DFT results

When monoclinic Ga<sub>4</sub>P<sub>2</sub>AsSb in Cm, #8 is calculated with GGA-PBE (remark: doubtful: the gap is so narrow that the bands may be crossed or inverted), the calculated minimum direct band gap is 0.101 eV.
When orthorhombic ordered Sc<sub>0.8</sub>In<sub>0.2</sub>N in Immm, #71 (-0.8% (010) biaxial strain) is calculated with LDA, the calculated minimum direct band gap is 0.715 eV.
We ran HSE06@PBE on monoclinic Ca<sub>2</sub>SnTeO<sub>6</sub> in C2/m, #12 and found that its calculated minimum direct band gap is 2.955 eV.
When orthorhombic ordered Hf<sub>0.25</sub>Zr<sub>0.75</sub>O<sub>2</sub> in Cmmm, #65 is calculated with HSE, the calculated minimum direct band gap is 5.028 eV.
When MgInAlO4 in R3m (at 4.5 GPa) is calculated with mBJ, the calculated minimum direct band gap is 5.012 eV.
We ran PBE+D3(BJ) on monoclinic In<sub>7</sub>P<sub>4</sub>As<sub>3</sub> in Cm, #8 (-1.2% (001) biaxial strain) and found that its calculated minimum direct band gap is 0.251 eV.
When orthorhombic lithium aluminate in Pna2<sub>1</sub>, #33 is calculated with LDA, the calculated minimum direct band gap is 5.173 eV.
We ran GGA-PBEsol on Cs2PtI6 in Fm-3m (+1.2% biaxial strain in the (001) plane) and found that its calculated minimum direct band gap is 0.401 eV. As measured, unstrained Cs2PtI6 (Fm-3m) has an optical gap of 1.3 eV (powder, UV-vis-NIR with integrating sphere).
We ran HSE on LiScS2 in R-3m (-3% biaxial strain in the (0001) plane, other dimensions held) and found that its calculated minimum direct band gap is 3.579 eV.
We ran HSE on C40 chromium disilicide (pressure: 3 GPa) and found that its calculated minimum direct band gap is 1.489 eV. Experiment gives CrSi2 (P6222) at ambient pressure a smallest direct gap of 0.67 eV (optical absorption).
We ran GGA-PBEsol on tetragonal Sr<sub>2</sub>PbTiO<sub>6</sub> in P4mm, #99 and found that its calculated minimum direct band gap is 1.412 eV.
When tetragonal SrCaHf<sub>2</sub>O<sub>6</sub> in I-42m, #121 is calculated with mBJ, the calculated minimum direct band gap is 5.852 eV.
When HgCl in I4/mmm is calculated with HSE06@PBE, the calculated minimum direct band gap is 3.846 eV.
When cubic tungsten trioxide in Pm-3m, #221 ([110] axis strained uniaxially by -1%) is calculated with GW (G0W0 from PBE), the calculated minimum direct band gap is 2.104 eV. Experimentally, unstrained WO3 (P21/c) has a smallest direct gap of 3.5 eV (direct optical gap, photoelectrochemical).
We ran HSE03 on a nanosheet of ordered W<sub>0.5</sub>Mo<sub>0.5</sub>Se<sub>2</sub> (+1% in-plane biaxial strain) and found that its calculated minimum direct band gap is 1.832 eV.
When tetragonal MgCd<sub>4</sub>Se<sub>2</sub>Te<sub>3</sub> in I-4m2, #119 ([110] axis strained uniaxially by -0.75%) is calculated with LDA, the calculated minimum direct band gap is 0.650 eV.
We ran PBE0 on rhombohedral ordered AlAs<sub>0.5</sub>Sb<sub>0.5</sub> in R3m, #160 (+3% axial strain along [11-20] at fixed cross-section) and found that its calculated minimum direct band gap is 1.488 eV.
When Li2GeTeO6 in R3 (-1% biaxial strain in the (0001) plane) is calculated with GGA-PBE, the calculated minimum direct band gap is 1.914 eV. Experiment gives unstrained Li2GeTeO6 (R3) a band gap of 4.65 eV (powder, diffuse reflectance).
We ran HSE on tetragonal HfSn<sub>3</sub>S<sub>8</sub> in I-42m, #121 and found that its calculated minimum direct band gap is 0.401 eV.
We ran vdW-DF2 on trigonal GaAl<sub>2</sub>N<sub>3</sub> in P-3m1, #164 and found that its calculated minimum direct band gap is 1.861 eV. Experimentally, GaAl2N3 (alloy, P63mc) has a band gap of 4.87 eV (film, optical transmittance and reflectance).
When trigonal WMoSe<sub>3</sub>Te in P3m1, #156 is calculated with SCAN, the calculated minimum direct band gap is 0.982 eV.
When orthorhombic CaCdZn<sub>2</sub>O<sub>4</sub> in Amm2, #38 (+3% (010) biaxial strain) is calculated with GW (G0W0 from PBE), the calculated minimum direct band gap is 1.510 eV.
When Al2PAs in R3m (-1.5% uniaxial strain along [1-100]) is calculated with HSE06@PBE, the calculated minimum direct band gap is 2.932 eV.
When monoclinic ordered Ge<sub>0.2</sub>Si<sub>0.8</sub> in Cm, #8 (+1% (100) biaxial strain) is calculated with PBE0@PBE, the calculated minimum direct band gap is 2.146 eV.
We ran PBE+D3(BJ) on monoclinic BiSbS<sub>3</sub> in Cm, #8 (with the lattice vectors of BiSbSe<sub>3</sub>) and found that its calculated minimum direct band gap is 0.707 eV.
When orthorhombic GaAl<sub>2</sub>As<sub>3</sub> in Imm2, #44 (+1% (001) biaxial strain) is calculated with HSE06@PBE, the calculated minimum direct band gap is 1.997 eV.
We ran PBE0@PBE on a nanosheet of ordered In<sub>0.5</sub>Ga<sub>0.5</sub>Se and found that its calculated minimum direct band gap is 3.011 eV.
When In2GaAlO6 in R3 is calculated with PBEsol+U, the calculated minimum direct band gap is 1.916 eV.
We ran PBEsol+D3(BJ) on trigonal ordered AgCl<sub>0.25</sub>I<sub>0.75</sub> in P3m1, #156 and found that its calculated minimum direct band gap is 0.969 eV.
We ran PW91 on Ca2Mg2OF6 in Pmmn and found that its calculated minimum direct band gap is 4.787 eV.
We ran HSE on a nanosheet of WSSe (-1% in-plane biaxial strain) and found that its calculated minimum direct band gap is 2.333 eV.
We ran HSE on AgBiO2 in C2/c (on the lattice of NaBiO2) and found that its calculated minimum direct band gap is 1.643 eV.